First-principles data

## monoclinic ZrTaSn2S8 (P2/m)
rev-vdW-DF2 results
volume: 22.5 Å³ per atom

## Mg4ZnHgAs4 (P3m1), -3% uniaxial strain along [0001]
TPSS results
volume: 20.8 Å³ per atom

## Li8SF6 (R-3)
PET-MAD-S 1.6+D3(BJ) (machine-learned potential) results
volume: 10.2 Å³ per atom

## triclinic C6H3I2NO3 (P-1)
rVV10 results
volume: 14.1 Å³ per atom
observed: volume = 14.42 Å³/atom (120 K, diffraction)